monoclinic Hg2MgSe2Te [Cm, No. 8] by WC (remark: doubtful: the gap is so narrow that the bands may be crossed or inverted) -> calculated band gap E_g 0.14 eV
CdI2-type SiS2 by HSE06+D3(BJ) -> calculated band gap E_g 2.23 eV
orthorhombic Zn2HgSe3 [Imm2, No. 44] by r2SCAN -> minimum optical phonon frequency ω_min at the Γ point (imaginary modes negative) 32.22 cm⁻¹, average κ_L at 300 K 2.622 W m-1 K-1, direction-averaged lattice contribution to the thermal conductivity at 300 K with every element isotopically pure 2.649 W m-1 K-1
Sn2Pt2S4Te3Se [Cm] by r2SCAN+rVV10 (remark: doubtful: it includes the strain energy of another functional's geometry) -> energy relative to the composition-weighted average of SnPtS2Te2 and SnPtS2Se2 in their P2/m forms 2.724 meV atom⁻¹
tetragonal HgCdZn2S4 [P-42m, No. 111] by PET-OMat-S (machine-learned potential) -> speed of sound (shear waves, polycrystal) 2.173 km/s, elastic-constant Debye temperature T_D 254.1 K
orthorhombic PtPdCs4H4 [Cmmm, No. 65] by r2SCAN+SOC -> atomic volume 26.6 A^3/atom
Rh2PdSb [I4/mmm] by PET-MAD-S 1.6 (machine-learned potential) -> Hill-averaged shear modulus G_H 52.96 GPa, Young's modulus (Voigt–Reuss–Hill average) 144.6 GPa, stiffness matrix element C11 227.9 GPa, stiffness matrix element C12 129.0 GPa, stiffness matrix element C13 167.9 GPa, stiffness matrix element C33 239.2 GPa
tetragonal ZnNiPtTi [I-4m2, No. 119], under uniaxial strain of -0.75% in the [100] direction by r2SCAN -> avg. Fermi velocity v_F 1.877 10⁵ m/s, energy relative to the unstrained structure 0.159 meV atom⁻¹, applied uniaxial stress (σ > 0 for tension) -0.537 GPa
CaYAu2Li2 [Cm] by r2SCAN -> atomic volume 21.2 A^3/atom
tetragonal Ni3RuSi2 [P4mm, No. 99] by PBEsol -> minimum optical phonon frequency ω_min at the Γ point (imaginary modes negative) 134.0 cm⁻¹
monoclinic CuCrTe4 [P2/m, No. 10], -3% equibiaxial strain in (100) by PBEsol -> atomic volume 23.8 A^3/atom
trigonal Mo3Ti2Nb4 [P-3m1, No. 164] by optB86b-vdW -> density of states within about 0.2 eV of the Fermi energy 1.198 states/eV per atom
trigonal V3S5Se [P3m1, No. 156] by r2SCAN+D3(BJ) -> density of states within about 0.2 eV of the Fermi energy 0.255 states/eV per atom, spin polarization near the Fermi level -69.58 %, largest atomic spin magnetic moment 0.960 μB
orthorhombic Hg3SSe2 [Cmc21, No. 36] by CAM-B3LYP (remark: doubtful: the cells may be in different spin or electronic states, so their differences needn't come from the stated change) -> calculated band gap E_g 0.81 eV
monoclinic InTl2K3O6 [C2/m, No. 12] by LDA (remark: doubtful: it includes the strain energy of another functional's geometry) -> formation energy -1.56 eV atom⁻¹
Sr4PtPd [P-1] by GAM -> atomic volume 40.5 A^3/atom
Zr2Al3 [P4/m] by HSE06 -> calculated band gap E_g 0.00 eV
monoclinic In4As3P [Cm, No. 8] by HSE06 -> calculated band gap E_g 0.64 eV
tetragonal ScFe2MoN [P4/mmm, No. 123] by PBEsol -> atomic volume 12.1 A^3/atom
BaCa2SeO6 [R-3], -1% biaxial strain in the (0001) plane by PBE0 -> calculated lowest direct bandgap 5.848 eV, energy relative to the unstrained structure 2.220 meV atom⁻¹, average in-plane stress (tensile positive) -2.559 GPa
BaSrIn2N2 [Imma] by PET-OMAD-S (machine-learned potential) -> atomic volume 21.9 A^3/atom
monoclinic Bi4SeTe5 [C2/m, No. 12] by r2SCAN+SOC (remark: doubtful: it includes the strain energy of another functional's geometry) -> formation energy -0.14 eV atom⁻¹
9R-RuBaO3 [R-3m, No. 166] by PET-OMat-S (machine-learned potential) (remark: without LO-TO splitting) -> highest phonon wavenumber at q = 0 (without LO–TO splitting) 588 cm⁻¹; vs experiment: highest zone-centre phonon 625 cm⁻¹ (9-layer polytype, single crystal, 300 K, Raman scattering)
orthorhombic NbTiSi2 [Immm, No. 71] by rev-vdW-DF2 -> formation energy -0.43 eV atom⁻¹